When Mo$_2$WZrS$_8$ (P-6m2) is calculated with r²SCAN+D3(BJ), the unit-cell parameter a is 3.261 angstrom, the c is 24.62 angstrom, the mass per unit volume is 5.298 g/cm³ and the average nearest-neighbor distance ⟨d$_{NN}$⟩ is 2.443 angstrom.
When YSc2ZnN (P4/mmm) is calculated with r2SCAN, the K$_0$ is 102 GPa.
When CuCo$_7$Nb$_3$Ti (R3m) (-1.5% uniaxial strain along [11-20]) is calculated with PBEsol, the atomic volume is 12.2 Å^3/atom.
We ran rVV10 on Mn$_2$NbS$_6$ (C2/m) and found that its minimum optical phonon frequency ω$_{min}$ at the Γ point (imaginary modes negative) is -50.88 cm⁻¹.
When V$_2$Ag$_3$LiK$_2$O$_8$ (P-4) (+2% biaxial strain in the (001) plane) is calculated with evGW0@PBEsol, the calculated minimum vertical band gap is 3.441 eV.
We ran r2SCAN on Rh$_3$Mn$_2$Cd (P4/mmm) and found that its enthalpy of formation is -0.32 eV atom⁻¹.
We ran TASK on Bi$_2$Ag$_2$O$_2$SSe (P4mm) and found that its hole conductivity effective mass (directional harmonic mean) is 0.524 m₀.
When CeFeO3 (R-3c) is calculated with MACE-MPA-0 (machine-learned potential), the atomic volume is 12.6 Å^3/atom.
We ran HSE06 on TaLaBa$_2$O$_6$ (R-3) and found that its calculated minimum vertical band gap is 5.271 eV and its hole conductivity effective mass (directional harmonic mean) is 1.855 m₀.
We ran r2SCAN on Zn$_2$Cd$_2$SeTe$_3$ (Amm2) and found that its conduction-band effective mass is 0.11 m₀.
When SnGeSi$_4$ (Cm) is calculated with PBEsol, the enthalpy of formation is 0.06 eV atom⁻¹.
When Pd$_2$Co$_4$Fe$_2$Mn (P3m1) is calculated with r2SCAN (remark: doubtful: it includes the strain energy of another functional's geometry), the enthalpy of formation is 0.10 eV atom⁻¹.
We ran MACE-MPA-0 (machine-learned potential) on IrGe (F-43m) and found that its θ$_D$ from the mean sound velocity is 146.0 K. As measured, IrGe (Pnma) has a Debye temperature of 160 K (polycrystal, calorimetric, T^3 term of normal-state low-temperature heat capacity).
We ran r2SCAN on TaW$_5$ (P4/mmm) (-2% biaxial strain in the (001) plane) and found that its unit-cell parameter a is 3.123 angstrom, its c is 9.769 angstrom, its mass per unit volume is 19.17 g/cm³, its average nearest-neighbor distance ⟨d$_{NN}$⟩ is 2.733 angstrom, its shortest Ta nearest-neighbour distance is 2.776 angstrom and its distance from Ta to its farthest first-shell neighbor is 2.776 angstrom.
We ran BEEF-vdW on Heusler FeCo2In (Fm-3m) and found that its atomic volume is 13.5 Å^3/atom. Experimentally, it has a volume of 11.67 Å³/atom (diffraction).
When AlGa$_3$SbAs$_3$ (P3m1) is calculated with BEEF-vdW, the enthalpy of formation is -0.30 eV atom⁻¹.